ordered Ga0.8Al0.2As0.6Sb0.4(11-20) surface (R3m), 8.3 Å film by r2SCAN → computed band gap 1.12 eV
Sr2CaAg6, (10-10) slab, about 7 Å thick ({11-20} on the underlying hexagonal axes), with Cu for the outermost Ag by r2SCAN → computed band gap 0.00 eV
BaPd2Ga(11-20) surface (R-3m), 13.1 Å film by SOGGA → computed band gap 0.00 eV
Ti3Zr2C2N3(100) surface (C2/m), 13.5 Å film by r2SCAN → computed band gap 0.00 eV
monoclinic CsSnCl3 (P21/c), (001) surface, 23.0 Å film by HSE06 → computed band gap 3.43 eV; vs experimental value: CsSnCl3 (P21/c): optical gap = 3.33 eV (at room temperature, by UV-visible absorption spectroscopy, on a powder)
zirconium disulfide (ZrS2) (R-3m) by HSE06+D3 → computed band gap 1.77 eV; vs experimental value: ZrS2 (phase not stated): band gap = 1.68 eV (indirect)
GdCuCd (P-62m) by HSE06 → computed band gap 0.00 eV
SrCu3Ge2(100) surface (C2/m), 7.1 Å film by HSE06 → computed band gap 0.00 eV
lithium chloride (LiCl) (P42/mnm), (101) surface, 10.1 Å film by HSE06 → computed band gap 6.95 eV; vs experimental value: bulk LiCl (NaCl structure, Fm-3m): band gap = 9.4 eV
Ag3Au5Sn (Imm2) by HSE06 → computed band gap 0.00 eV
Ru5Ni3Ir3Co (Imm2) by r2SCAN → computed band gap 0.00 eV
V4SnC2Se(11-20) surface (P-6m2), 6.2 Å film by PBEsol → computed band gap 0.00 eV